## tetragonal RbGdTa2O7 (P4/mmm, tetragonal)
PBE+U results
volume: 15.5 Å³/atom

## trigonal ZnS (P3m1, trigonal), +1.2% equibiaxial strain in (0001)
PET-OMat-S (machine-learned potential) results
volume: 20.6 Å³/atom
experiment: unstrained ZnS (10-layer polytype, P63mc): volume 19.76 Å³/atom (diffraction)

## Co3Sn3Si (Cm)
DFT (LDA) results
volume: 16.0 Å³/atom

## rock-salt LaSb (Fm-3m), at 0.5 GPa
PET-OMAD-S (machine-learned potential) results
volume: 33.9 Å³/atom
experiment: LaSb (Fm-3m) at ambient pressure: volume 34.35 Å³/atom (diffraction)

## wurtzite MgTe (P6_3mc, hexagonal), input structure: wurtzite (B4)
PET-OMat-S (machine-learned potential) results
volume: 34.5 Å³/atom
experiment: volume 33.00 Å³/atom (diffraction)

## trigonal Ti5TaAl2C4 (P3m1, trigonal)
PET-OMat-S (machine-learned potential) results
volume: 12.9 Å³/atom

## tetragonal CuGaS2 (P4/mmm, tetragonal)
PBE+D3(BJ) results
volume: 15.5 Å³/atom
experiment: CuGaS2 (I-42d): volume 18.75 Å³/atom (diffraction)

## L12 Pd3Sn (Pm-3m, cubic)
MS2 results
volume: 15.7 Å³/atom
experiment: volume 15.71 Å³/atom (diffraction)

## trigonal LiVS2 (P-3m1, trigonal)
SevenNet-l3i5 (machine-learned potential) results
volume: 15.2 Å³/atom
experiment: volume 15.19 Å³/atom (diffraction)

## antifluorite Mg2Sn (Fm-3m)
DFT-PBE results
volume: 26.5 Å³/atom
experiment: volume 25.80 Å³/atom (diffraction)

## siderite (FeCO3) (R-3c, rhombohedral)
DFT-PBE results
volume: 9.9 Å³/atom
experiment: volume 9.76 Å³/atom (diffraction)

## Ag2Zn (I4/mmm)
DFT-PBE results
volume: 16.7 Å³/atom

## Zn2InMn3O8 (R-3m)
PBE+U results
volume: 11.7 Å³/atom

## tetragonal ordered ZnS0.5Se0.5 (P-4m2, tetragonal)
PET-OMAD-S (machine-learned potential) results
volume: 20.7 Å³/atom

## rhombohedral AgNiAl2 (R3m, rhombohedral)
EAM (force field) results
remark: doubtful: it relaxed to a cell whose proportions differ from the given one's by over 8%
volume: 15.5 Å³/atom

## gamma-Sn3N4
MACE-MPA-0 (machine-learned potential) results
volume: 13.3 Å³/atom